Simulation summary

Crystal; Symmetry; System; Theory; Remark; Result; experiment
orthorhombic silver gallium sulfide; Amm2, orthorhombic; -; PET-MAD-S 1.6 (machine-learned potential); -; highest zone-centre vibration of the computed cell 281.6 cm⁻¹; -
tetragonal Ba₂TiSnO₆; P4/mmm, tetragonal; -2.4% strain applied along the [001] axis; r2SCAN; -; calculated band gap 3.05 eV; -
tetragonal IrNiCu₂; P4mm, tetragonal; -; PBEsol; -; volume 11.9 Å³ per atom; -
CdHgSTe; Pmm2; -; r2SCAN; doubtful: the gap is so narrow that the bands may be inverted; hole mass (harmonic mean over directions) 0.077 m_e; -
AlB3N4; P-4m2; +3% biaxial strain in the (110) plane; LDA; -; volume 7.0 Å³ per atom; -
trigonal titanium disulfide; P-3m1, trigonal; +1.2% strain applied along the [1-100] axis; PBE+D3(BJ); -; lowest optical phonon at the zone centre (negative if imaginary) 160.7 cm⁻¹; -
hexagonal WMoSe₄; P-6m2, hexagonal; -; HSE06; -; calculated band gap 1.23 eV; Mo0.5W0.5Se2 (monolayer, P63/mmc): optical gap = 1.65 eV (monolayer, 12 K, photoluminescence)
monoclinic Ta₄NbCr₃C₄; Pm, monoclinic; -; r2SCAN; -; density of states within about 0.4 eV of the Fermi level 0.534 states/eV per atom; -
2H-WSe2; P63/mmc; +3% biaxial strain in the (0001) plane; PBE+D3(BJ); -; "lattice constant a 3.379 Å; lattice constant c 12.65 Å; density 9.076 g/cm³; mean distance to the nearest neighbour 2.555 Å; shortest distance from Se to its first shell of neighbours 2.555 Å; longest distance from Se to its first shell of neighbours 2.555 Å"; "unstrained WSe2 (2H, P63/mmc): a = 3.286 Å; unstrained WSe2 (P63/mmc): density = 9.2 g/cm³"
BiSbSeTe₂; -; 2D slab; PBE+D3(BJ); doubtful; ionization potential 5.08 eV; -
PdIn; Pm-3m; -; r2SCAN+SOC; -; "density of states within about 0.2 eV of the Fermi level 0.317 states/eV per atom; mean Fermi velocity 11.36 10⁵ m/s"; -
rhombohedral GeZrN₂; R-3m, rhombohedral; -; PBE0; -; calculated band gap 1.21 eV; -
orthorhombic VTa₂NbO₈; Cmmm, orthorhombic; (010)-plane biaxial strain: -1%; PBEsol; -; net moment 0.25 μB per atom; -
In4GaAsSb4; Cm; -; r2SCAN; -; volume 32.5 Å³ per atom; -
CuPt-ordered InGaAs₂; R3m, rhombohedral; (0001)-plane biaxial strain: -0.5%; PBE; -; lowest optical phonon at the zone centre (negative if imaginary) 48.68 cm⁻¹; -
ScAg2NiF7; Imma; -; PBE+U; -; largest spin moment on one atom 1.840 μB; -